First-principles data

We ran LDA on SnAs2O7 in P2_1/c, No. 14 and found that its theoretical density is 4.944 g/cc, its average distance from each atom to its closest neighbor is 1.764 angstrom, its a is 6.279 angstrom, its b-axis length is 9.002 angstrom, its cell length c is 9.108 angstrom and its angle between the a and c axes of the conventional cell is 96.79 °.
When an ultrathin sheet of SnTaS3Se is calculated with PBEsol, the calculated E_gap is 0.0 eV.
We ran PBEsol on Pt2PdTiSi3Ge in Pm, No. 6 (ε = -2.25% along [001], all other strain components zero) and found that its density of states within about 0.2 eV of the Fermi energy is 0.522 states/eV per atom, its strain energy Es is 6.141 meV per atom and its longitudinal stress in uniaxial tension (+) or compression (−) is -5.663 GPa.
When potassium hexafluorobromate(V) in R-3, No. 148 is calculated with SevenNet-l3i5 (machine-learned potential) (remark: without LO-TO splitting), the highest-frequency Γ mode without LO–TO splitting is 565 cm^-1. In the lab, KBrF6 (R-3) shows a highest zone-centre phonon of 566 cm⁻¹ (powder, Raman spectroscopy at room temperature).
When δ2-molybdenum mononitride is calculated with PBEsol, the a is 2.829 angstrom, the cell length c is 5.633 angstrom, the theoretical density is 9.354 g/cc and the average distance from each atom to its closest neighbor is 2.157 angstrom. In experiments on MoN (hexagonal), the density is 9.18 g/cm³ (theoretical density).
When ordered Hf0.5Zr0.5O2 in P-4m2, No. 115 (at 3 GPa) is calculated with B3LYP, the calculated E_gap is 6.3 eV.
We ran r²SCAN on cadmium tetraphosphide in P2_1/c, No. 14 and found that its enthalpy of formation is -0.1 eV per atom.
We ran PBEsol on KGe2Br5 in I4/mcm, No. 140 (using the KSn2Br5 cell parameters) (remark: doubtful) and found that its conduction-band effective mass is 0.35 m0.